When orthorhombic ZrTiTa2Mo6 in No. 38 (-1.5% equibiaxial strain in (001), other strain components zero) is calculated with hybrid DFT (HSE06), the computed E_gap is 0.00 eV. When tetragonal HfAs in No. 129 is calculated with HISS, the computed E_gap is 0.00 eV. We ran hybrid DFT (HSE06) on tetragonal MgAg2TiSe4 in No. 82 (under +1.5% shear between [110] and [001]) and found that its computed E_gap is 2.00 eV. We ran hybrid DFT (HSE06) on Ti6Al2C in P4/mmm and found that its computed E_gap is 0.00 eV. When tetragonal Cs2YbCl4 in No. 139 (P = 4.5 GPa) is calculated with mBJ (remark: 4f levels left out), the computed E_gap is 7.24 eV. When tetragonal AgCoB in No. 129 is calculated with PBEsol+DMFT, the computed E_gap is 0.00 eV. When alpha-lithium oxide (uniaxial strain ε = +3% along [111]) is calculated with HSE06@PBE, the computed E_gap is 6.60 eV. Experimentally, unstrained Li2O (Fm-3m) has an optical gap of 6.6 eV (optical absorption). We ran evGW0@r2SCAN on half-Heusler TiPtGe (P = 6 GPa) and found that its computed E_gap is 1.42 eV. When tetragonal TiCu3Al2 in No. 123 is calculated with hybrid DFT (HSE06), the computed E_gap is 0.00 eV. We ran hybrid DFT (HSE06) on trigonal ZnCd2Se3 in No. 156 (-3% strain along the [0001] axis, no transverse cell relaxation) and found that its computed E_gap is 1.70 eV. In experiments on unstrained ZnCd2Se3 (alloy, P63mc), the band gap is 1.99 eV (295 K, photoluminescence). When rhombohedral VGaF6 in No. 148 (+1.5% (0001) biaxial strain) is calculated with hybrid DFT (HSE06), the computed E_gap is 3.70 eV. We ran DFT (PBEsol) on monoclinic Lu4N2O3 in No. 12 and found that its computed E_gap is 1.78 eV. We ran r2SCANh on tetragonal CuSc3As2Te2 in No. 115 and found that its computed E_gap is 1.21 eV. When cubic In3GaBi4 in No. 215 is calculated with DFT (r2SCAN), the computed E_gap is 0.00 eV. When LiGaC in F-43m (on the lattice of LiAlC) is calculated with LC-ωPBE, the computed E_gap is 6.16 eV. When tetragonal RuRh2 in No. 139 is calculated with DFT (r2SCAN), the computed E_gap is 0.00 eV. When hexagonal SrPd2In in No. 194 (uniaxial strain ε = -1% along [11-20]) is calculated with DFT (r2SCAN), the computed E_gap is 0.00 eV. We ran hybrid DFT (HSE06) on trigonal BaLaPt2Bi2 in No. 164 and found that its computed E_gap is 0.00 eV. When tetragonal Lu2WMo in No. 99 (fixed Sc2WMo cell) is calculated with DFT (r2SCAN), the computed E_gap is 0.00 eV. When monoclinic Ba2CaB2Se6 in No. 12 is calculated with DFT (r2SCAN), the computed E_gap is 2.09 eV. When Mg3ZnO4 in P3m1 is calculated with PBEsol+D3, the computed E_gap is 2.02 eV. We ran evGW0@r2SCAN on Sc2ZnSnO6 in R3 (-2% uniaxial strain along [0001]) and found that its computed E_gap is 5.37 eV. When PtSe in P42/mmc is calculated with DFT (PBEsol), the computed E_gap is 0.00 eV. We ran hybrid DFT (HSE06) on tetragonal indium monoxide in No. 139 and found that its computed E_gap is 1.68 eV.